{"compound": "In₅NP₂As₂", "space_group": "R3m, No. 160", "system": "(112̄0)-oriented surface, 4.2 Å thick film", "method": "DFT-PBE", "γ_surf [J m⁻²]": 0.31}
{"compound": "Sb₆Se₂Te₇", "space_group": "C2/m, No. 12", "method": "r2SCAN+D3(BJ)", "average interlayer distance d [Å]": 10.22}
{"compound": "Pb₆S₅Se", "space_group": "P3̄m1, No. 164", "system": "(101̄0)-oriented surface, 7.3 Å thick film", "method": "DFT-HSE06", "computed direct gap E_g,dir [eV]": 1.587}
{"compound": "Al₂O₃", "system": "film with its surfaces parallel to the (0001) planes, ~9 Å thick, outermost Al replaced by Ga", "method": "DFT-PBE", "computed electronic band gap [eV]": 3.96}
{"compound": "Ti3CN2", "space_group": "P-3m1", "system": "neutral C interstitial, 24-atom cell, from the pure elements", "method": "MACE-MPA-0 (machine-learned potential)", "energy of formation [eV]": 5.51}
{"compound": "YScInN3", "system": "(010) film, about 7 Å thick (on the ordered crystal's own axes)", "method": "DFT (LDA)", "computed direct gap E_g,dir [eV]": 1.292}
{"compound": "B2 BeCo", "system": "(110)-oriented surface, 11.0 Å thick film", "method": "DFT-PBEsol", "remark": "doubtful: it includes the strain energy of another functional's geometry", "γ_surf [J m⁻²]": 3.04}
{"compound": "ordered In₀.₅Ga₀.₅P", "space_group": "Pmn2₁, No. 31", "system": "(100)-oriented surface, 6.0 Å thick film", "method": "MACE-MPA-0+D3(BJ) (machine-learned potential)", "γ_surf [J m⁻²]": 0.77}
{"compound": "HfSiC₂", "space_group": "R3m, No. 160", "method": "SevenNet-l3i5 (machine-learned potential)", "remark": "doubtful: the cell is unstable against strain in DFT", "elastic modulus C44 [GPa]": 35.90, "ν (Hill average)": 0.339, "longitudinal sound velocity v_l (polycrystalline) [km s⁻¹]": 5.909, "isotropic aggregate V_S [km s⁻¹]": 2.915, "Debye temperature from elastic constants [K]": 408.4}
{"compound": "TaSi₂", "space_group": "I4/mmm, No. 139", "system": "(100)-oriented surface, 9.8 Å thick film", "method": "DFT-PBE", "workfunction [eV]": 4.61, "measured": "TaSi2 (P6222): work function = 4.71 eV (298 K)"}
{"compound": "ScInSi₂O₇", "space_group": "C2, No. 5", "method": "DFT-PBEsol", "lattice parameter a [Å]": 6.563, "unit-cell parameter b [Å]": 8.560, "unit-cell parameter c [Å]": 4.709}
{"compound": "ordered FeS₀.₅Se₀.₅", "space_group": "P4mm, No. 99", "system": "2D sheet, 3-layer slab", "method": "rev-vdW-DF2", "remark": "doubtful", "workfunction [eV]": 5.01}
{"compound": "ordered Si₀.₅Ge₀.₅", "space_group": "Pmma, No. 51", "system": "neutral antisite silicon on the germanium sublattice (Si_Ge), germanium-rich, 32 atoms/cell", "method": "PET-OMat-S (machine-learned potential)", "energy of formation [eV]": -0.05}
{"compound": "La₂Si₃N₄O₃", "space_group": "P4̄2₁m, No. 113", "system": "(100)-oriented surface, 3.9 Å thick film", "method": "DFT-PBE", "electron affinity [eV]": 1.69}
{"compound": "TiNbAl₆", "space_group": "Cmmm, No. 65", "system": "neutral antisite aluminum on the titanium sublattice (Al_Ti), 32-atom host supercell, chemical potentials taken from the elemental phases", "method": "DFT-PBEsol", "energy of formation [eV]": 2.54}
{"compound": "B20 MnGe", "system": "(001)-oriented surface, 9.5 Å thick film", "method": "PET-OMat-S (machine-learned potential)", "γ_surf [J m⁻²]": 1.26}
{"compound": "α-MoTe₂", "system": "2D sheet, 3-layer slab", "method": "rVV10", "IP [eV]": 4.90, "measured": "MoTe2 (P63/mmc): ionisation energy = 4.9 eV ((0001) face, photoemission)"}
{"compound": "FeNi₄", "space_group": "Immm, No. 71", "system": "(001)-oriented surface, 6.1 Å thick film", "method": "PW91", "remark": "doubtful: it includes the strain energy of another functional's geometry", "γ_surf [J m⁻²]": 2.30}
{"compound": "ordered In₀.₄Ga₀.₆P", "space_group": "Imm2, No. 44", "method": "PET-OMAD-S (machine-learned potential)", "remark": "without LO-TO splitting", "highest Γ-point phonon frequency [1/cm]": 359}
{"compound": "Lu", "space_group": "P6₃/mmc, No. 194", "system": "(112̄0)-oriented surface, 6.9 Å thick film", "method": "DFT-r2SCAN", "computed electronic band gap [eV]": 0.00, "measured": "bulk Lu (P63/mmc): band gap = 0 eV (a metal, no gap)"}
{"compound": "Ti₂AgAl₅", "space_group": "P2, No. 3", "method": "DFT-r2SCAN", "electronic density of states near the Fermi level (within about 0.4 eV) [states/eV per atom]": 0.612}
{"compound": "rock-salt PbS", "system": "(001)-oriented surface, 14.8 Å thick film", "method": "WC", "remark": "doubtful: it includes the strain energy of another functional's geometry", "γ_surf [J m⁻²]": 0.26}
{"compound": "BaZrAg2Sb4", "space_group": "P4mm", "system": "Hf substituting for Zr, 1 in 4", "method": "DFT-PBEsol", "remark": "doubtful: it includes the strain energy of another functional's geometry", "substitutional energy [eV]": 0.65}
{"compound": "rock-salt ZrN", "system": "neutral nitrogen vacancy (V_N), zirconium-rich, 32 atoms/cell", "method": "PET-OMAD-S (machine-learned potential)", "energy of formation [eV]": -0.74}